Computed values

crystal  symmetry  system  theory  remark  volume [Å³ per atom]  experimental value
HfZr2Ti3N6  Cm  -1.5% biaxial strain in the (001) plane  MACE-MPA-0 (machine-learned potential)  -  10.6  -
CrMoC2  R-3m, No. 166  -  GGA-PBE  -  9.6  -
Rh5Ni  P-6m2, No. 187  -  GGA-PBE  -  13.6  -
BaPbFeBiO6  F-43m, No. 216  -  GGA-PBE  -  14.7  -
Fe2PtPdNi8  P2/m  +2% biaxial strain in the (001) plane  GGA-PBE  -  12.2  -
GeSSe  P3m1, No. 156  -  PET-OMAD-S+D3(BJ) (machine-learned potential)  -  19.4  -
Fe7Ru  Im-3m  -  GGA-PBEsol  -  11.4  -
fcc Au  -  -  DFT-LDA  -  16.5  volume 16.96 Å³/atom (diffraction)
ordered W0.5Mo0.5Si2  C2/m, No. 12  -2% uniaxial strain along [100]  GGA-PBEsol  -  13.2  -
Zr3MoN4  Cmmm, No. 65  -0.75% uniaxial strain along [010]  GGA-PBEsol  -  11.2  -
ordered Sn0.5Si1.5GeC  Pm, No. 6  -  GFN1-xTB (tight binding)  doubtful: it relaxed to a cell whose proportions differ from the given one's by over 8%  15.9  -
Y3Ag4  R-3, No. 148  -  r²SCAN  -  23.1  -